MgRhCu2 in No. 119 was studied in DFT (PBEsol), where its formation energy equals -0.12 eV per atom. Within r2SCAN+SOC, HfZr2BC in No. 15 is found to have a volume of 16.2 Å³ per atom. Zn2SiO4 phase II (pressure: 9 GPa) was studied in DFT (PBEsol), where its lowest optical phonon at the zone centre (negative if imaginary) equals 82.55 cm⁻¹, its mean electronic relative permittivity equals 3.497, its long-wavelength refractive index (mean over directions) equals 1.870 and its birefringence (extraordinary less ordinary index) equals -0.024. In experiments on Zn2SiO4 (rhombohedral, R-3) at ambient pressure, the size of the birefringence is 0.02. In experiments on Zn2SiO4 (willemite) at ambient pressure, the refractive index is 1.691 (natural mineral). VRhCo4 in No. 216 was studied in DFT-LDA (remark: doubtful), where its magnetic moment equals 0.87 μB per atom. La6Al3Zn2Cd in No. 65 was studied in r2SCAN meta-GGA, where its density equals 5.762 g/cm³, its mean distance to the nearest neighbour equals 3.278 Å, its lattice constant a equals 5.323 Å, its lattice constant b equals 15.98 Å, its lattice constant c equals 7.845 Å and its mean distance from Cd to its 14 nearest neighbours equals 3.539 Å. Within SevenNet-0 (machine-learned potential), wurtzite BeO in P63mc (+2.4% uniaxial strain along [1-100]) is found to have a volume of 7.1 Å³ per atom. Experiment gives unstrained BeO (P63mc) a volume of 6.90 Å³/atom (diffraction). AuHS in Aem2 was studied in DSH, where its calculated band gap equals 3.29 eV. Within SevenNet-l3i5 (machine-learned potential), ZrIrAgAl in No. 216 (remark: without LO-TO splitting) is found to have a highest zone-center phonon of 224 cm⁻¹.